Computed values

Calculations on LuGa2Al4P7 (#44) (1 GPa) with HSE06 yield a calculated E$_g$ (direct) of 1.986 eV.
Calculations on Ge5STe4 (Imm2) with LDA yield a calculated E$_g$ (direct) of 0.505 eV.
With r2SCAN+D3(BJ), we obtain for CdIn$_2$S$_4$ (R$\bar{3}$m, rhombohedral) (same cell size and shape as CdBi$_2$S$_4$) a calculated E$_g$ (direct) of 1.230 eV. Measurements on unstrained CdIn2S4 (Fd-3m) find a smallest direct gap of 2.5 eV (300 K, reflectivity).
Calculations on Be$_2$F$_5$K (C2, monoclinic) with r2SCANh yield a calculated E$_g$ (direct) of 9.132 eV.
Calculations on beta-BBO (B$_2$BaO$_4$) (ε_[0001] = +2%, uniaxial) with r2SCAN+D3(BJ) yield a calculated E$_g$ (direct) of 5.444 eV.
With HSE06, we obtain for NaAgGa2S4 (I-42m) a calculated E$_g$ (direct) of 2.425 eV.
With r²SCAN, we obtain for BH$_4$Na (Cmcm, orthorhombic) a calculated E$_g$ (direct) of 7.238 eV.
Calculations on O$_6$SnSr$_2$Zr (C2/m, monoclinic) with r²SCAN yield a calculated E$_g$ (direct) of 4.715 eV.
Calculations on C$_8$H$_6$O$_4$S$_2$W (P$\bar{1}$, triclinic) (under an applied pressure of 2 GPa) with rev-vdW-DF2 yield a calculated E$_g$ (direct) of 1.709 eV.
With GW (G₀W₀@LDA), we obtain for half-Heusler PbPdZr (F$\bar{4}$3m, cubic) a calculated E$_g$ (direct) of 1.326 eV.
Calculations on C$_{17}$H$_{22}$O$_5$S (P1, triclinic) with MGGAC yield a calculated E$_g$ (direct) of 3.828 eV.
Calculations on Cl$_6$In$_2$Zr (P$\bar{3}$1m, trigonal) (under an applied pressure of 1.5 GPa) with SCAN0 yield a calculated E$_g$ (direct) of 3.533 eV.
With HSE06, we obtain for AsIn$_5$Sb$_4$ (I$\bar{4}$, tetragonal) a calculated E$_g$ (direct) of 0.263 eV.
Calculations on CdAl2O4 (P21/m) with PBEsol yield a calculated E$_g$ (direct) of 2.546 eV.
Calculations on Al$_3$CuIn$_2$Se$_8$ (P$\bar{4}$, tetragonal) with evGW0@r2SCAN yield a calculated E$_g$ (direct) of 1.587 eV and a median of the energy distribution of optical transitions of 6.176 eV.
Calculations on MgO$_3$Sn (P4mm, tetragonal) (same cell size and shape as MgTiO$_3$) with HSE06 yield a calculated E$_g$ (direct) of 3.450 eV.
Calculations on Bi$_4$S$_7$Sn (Cm, monoclinic) (ε_[100] = -1.5%, uniaxial) with B3PW91 yield a calculated E$_g$ (direct) of 1.326 eV.
With HSE06, we obtain for Hg$_3$MgS$_4$ (R3m, rhombohedral) ((11$\bar{2}$0) in-plane biaxial strain of +1.5%) a calculated E$_g$ (direct) of 0.859 eV.
Calculations on Sn2GeS6 (R-3) (at 4 GPa) with M06-2X yield a calculated E$_g$ (direct) of 4.749 eV.
Calculations on C$_6$H$_8$O$_4$ (P1, triclinic) with r²SCAN yield a calculated E$_g$ (direct) of 3.654 eV.
Calculations on AgHg$_2$InS$_4$ (Pmn2$_1$, orthorhombic) with r2SCANh+SOC yield a calculated E$_g$ (direct) of 0.930 eV.
Calculations on Ba$_2$CuFO$_2$ (R$\bar{3}$m, rhombohedral) with HSE06 yield a calculated E$_g$ (direct) of 3.989 eV.
Calculations on Sc$_2$Se$_3$ (R$\bar{3}$, rhombohedral) with HSE06 yield a calculated E$_g$ (direct) of 2.119 eV. When Sc2Se3 (Fddd) is measured, the band gap is 2.13 eV.
With AM05, we obtain for polar orthorhombic O$_2$Zr ((010) in-plane biaxial strain of +3%) a calculated E$_g$ (direct) of 3.996 eV. In the lab, unstrained O2Zr (monoclinic, P21/c) shows a smallest direct gap of 5.3 eV (electron energy loss spectroscopy).